Computed values

Crystal	Symmetry	measured	Method	G [GPa]	Young's modulus of elasticity [GPa]
NiPd3Te4Se4	P3m1	-	r2SCAN+rVV10	27	72
Ta2O5	Pnma	Ta2O5 (amorphous): Young's modulus = 140 GPa (film); Ta2O5 (phase not stated): shear modulus = 58 GPa (effective C44 of textured sputtered film, surface acoustic waves)	r²SCAN	79	201
Tl4SiCS6	P-1	-	r2SCAN+rVV10	7	19
LaAg5In	Pnma	-	r²SCAN	20	55
anatase (titanium dioxide)	-	TiO2 (P42/mnm): Young's modulus = 285.1 GPa (Hill average of measured elastic constants); TiO2 (rutile, P42/mnm): shear modulus = 113.6 GPa (298 K)	r²SCAN	62	168
AuGaAl	F-43m	-	r²SCAN	28	78
Sr2Bi2O7	Imma	-	r2SCAN+rVV10	66	167
Hf5Sb4	P6_3/mcm	-	r²SCAN	45	121
K2LaCo4Ge4	I4/mmm	-	r2SCAN+rVV10	25	62
ThAl2	P6/mmm	-	r²SCAN	64	156
Ag11AlTcO4(PO4)3	P1	-	r²SCAN	10	29
LiMgBeSi2B11	Cmc21	-	r²SCAN	134	313
YFe2O5	P-1	-	r2SCAN+U	46	125
CsSc4GeN3	Cmcm	-	r²SCAN	37	86
MoFeP	Pnma	-	r²SCAN	154	391
Ni2BeSi	Fm-3m	-	r²SCAN	81	217